According to vdW-DF-cx, V2CSi (R-3m) has a near-Fermi-level density of states (DOS, window half-width ≈ 0.2 eV) of 0.986 states/eV per atom and an average vF of 2.817 10⁵ m/s.
At the PBE level, rock-salt zirconium nitride (Fm-3m) shows a near-Fermi-level density of states (DOS, window half-width ≈ 0.2 eV) of 0.341 states/eV per atom, an average vF of 10.00 10⁵ m/s, a polycrystalline shear modulus in the Voigt-Reuss-Hill approximation of 147.1 GPa, a Hill Young's modulus EH of 369.0 GPa, an elastic constant C11 of 524.7 GPa and an elastic constant C12 of 112.3 GPa. Experiment gives it a shear modulus of 153 GPa (rock salt, average shear modulus), a Young's modulus of 510 GPa (fcc), a C11 of 471 GPa (rock salt) and a C12 of 88 GPa (rock salt).
According to PBE, β-InGaO3 has a volume of 12.0 Å3/atom. In experiments on InGaO3 (P63/mmc), the volume is 11.42 Å³/atom (diffraction).
At the PBEsol level, Zn4S3Se (P3m1) (at 1.5 GPa) (remark: without LO-TO splitting) shows a top zone-centre optical mode of 343 cm-1.
At the r2SCAN level, 2H-SiC (P63mc) (started as wurtzite) (remark: doubtful: it includes the strain energy of another functional's geometry) shows a total energy with respect to the P63mc structure (form 1) of 3.64 meV/atom.
At the PBEsol level, CdZnTe2 (cadmium zinc telluride) (I-42d) shows a calculated bandgap energy of 0.92 eV.
According to HSE06@PBE, zinc oxide (ZnO) (P4_2/mnm) has a calculated direct gap Eg,dir of 2.673 eV. Measurements on ZnO (wurtzite, P63mc) find a band gap of 3.37 eV (bulk).
According to TPSS, bismuth vanadate (BiVO4) (I-4m2) (at 5 GPa) has a volume of 14.0 Å3/atom. When BiVO4 (Pbcn) at ambient pressure is measured, the volume is 13.44 Å³/atom (diffraction).